Calculated properties

At the r2SCAN meta-GGA level, a silicon dopant on an arsenic site in orthorhombic In$_{3}$P$_{2}$As in No. 44 (Si doping level: 20%) shows a unit-cell edge length a of 4.208 Å, a unit-cell edge length b of 12.67 Å, a cell length c of 5.985 Å, a mean dopant-site bond length (CN = 4) of 2.566 Å and a relative variation of the volume per atom of -0.183 %.
At the GFN1-xTB (tight binding) level, trigonal SnSi$_{5}$C$_{6}$ in No. 156 shows a K$_{0}$ of 200 GPa.
According to PET-OMat-S (machine-learned potential), a germanium dopant on an arsenic site in tetragonal ZrCuSiAs in No. 129 (1 of 8 replaced) has an energy of substitution of 0.5 eV.
According to DFT (PBEsol), tetragonal W$_{6}$RhPt in No. 123 has an electronic density of states near the Fermi level (within about 0.4 eV) of 0.847 states/eV per atom.
According to DFT (PBE), the (001) facet of monoclinic aluminum orthotantalate (AlTaO$_{4}$) in No. 12 (slab thickness = 12.4 Å) has a calculated VBM–CBM gap of 3.9 eV.
At the PET-MAD-S 1.6+D3(BJ) (machine-learned potential) level, tetragonal YScN$_{2}$ in No. 129 shows a shear modulus (VRH average) of 138.4 GPa, a Hill-averaged Young's modulus of 322.9 GPa, a C11 of 343.4 GPa, a C12 of 75.73 GPa, a C13 of 65.28 GPa and a C33 of 352.1 GPa.
According to DFT (PBEsol), the (0001) surface of 4H-Ag in P63/mmc (16.3 Å film) (remark: doubtful: the k-mesh, or the interpolation on it, may be too coarse) has a WF of 4.7 eV. Measurements on Ag (Fm-3m) find a work function of 4.7 eV (photoelectric).
At the SevenNet-l3i5+D3(BJ) (machine-learned potential) level, monoclinic WMoSe$_{4}$ in No. 9 shows an average volume per atom of 20 Å³ per atom.
At the r2SCAN meta-GGA level, neutral tin on the niobium site in A15 niobium stannide in No. 223 (32-atom supercell) shows an electronic density of states near the Fermi level (within about 0.4 eV) of 0.855 states/eV per atom.
At the MACE-MPA-0 (machine-learned potential) level, ScZnInO4 in R3m shows a shear modulus (VRH average) of 50.07 GPa, a Hill-averaged Young's modulus of 133.6 GPa, a C11 of 218.6 GPa, a C12 of 130.8 GPa, a C13 of 79.54 GPa and a C33 of 204.5 GPa.
At the r2SCAN+D3(BJ) level, a neutral molybdenum vacancy (site 1 of 4) in trigonal Mo$_{4}$S$_{5}$Te$_{3}$ in No. 156 (36-atom supercell) (remark: doubtful) shows a total spin moment m$_{s}$ of the cell of 0.277 μ_B and a largest on-site spin moment of 0.058 μ_B.
According to HSE06 hybrid DFT, a neutral arsenic vacancy in c-boron monoarsenide (54-atom supercell) (remark: doubtful) has a total spin moment m$_{s}$ of the cell of 1 μ_B.
At the DFT (PBEsol) level, neutral potassium on the cesium site in cubic CsKO in No. 216 (pure-element reservoirs, 48-atom supercell) (remark: doubtful: it includes the strain energy of another functional's geometry) shows a defect formation energy of -0.2 eV.
At the PET-OMAD-S+D3(BJ) (machine-learned potential) level, monoclinic Zn$_{3}$GaBN$_{4}$ in No. 9 shows an average volume per atom of 12 Å³ per atom.
At the r2SCAN meta-GGA level, the CsCl-type nickel monoaluminide (110) surface (slab thickness = 4.0 Å) shows a WF of 4.8 eV. Experimentally, it has a work function of 4.81 eV (CsCl structure (B2), (110) face, photoemission low-energy cutoff).
At the r2SCAN meta-GGA level, monoclinic GaAlAsSb in No. 6 shows a unit-cell edge length a of 6.874 Å, a unit-cell edge length b of 4.175 Å, a cell length c of 7.221 Å and a β (conventional cell) of 90.01 °.